Q: What does r2SCAN+U give for V4In3NiO16 (P-1, no. 2)?
A: The shear modulus is 47 GPa and the Young's modulus is 119 GPa.

Task: estimate the r²SCAN result for NiGeSe (Pca21, no. 29).
Answer: formation energy -0.30 eV/atom

Task: estimate the r2SCAN+rVV10 result for a (13-41)-oriented Pt2BP7F24 surface (R3m, no. 160).
Answer: surface energy 0.11 J/m2

Q: What does HSE give for ZnTe (F-43m)?
A: The calculated least direct gap is 2.32 eV and the calculated band gap with spin-orbit coupling is 2.02 eV.
In experiments on it, the band gap is 2.26 eV (cubic, 300 K) and the band gap is 2.26 eV.

Q: What does HSE give for ZnF2·H2O (Cmcm, no. 63)?
A: The calculated least direct gap is 6.23 eV.

Task: estimate the r²SCAN result for HfGeAs (P4/nmm, no. 129).
Answer: formation energy -0.71 eV/atom

Task: estimate the r2SCAN+rVV10 result for a neutral vacancy on the germanium sublattice in GeNb2Te4 (P21/c, no. 14).
Answer: change of the net moment by a vacancy 0.00 μB

Task: estimate the r²SCAN result for a (001)-oriented Ni2CuSe6 surface (Pbca, no. 61) (slab: large).
Answer: adsorption energy of H by r2SCAN 0.36 eV, adsorption energy of CO by r2SCAN -0.75 eV and adsorption energy of H less that of CO by r2SCAN 1.11 eV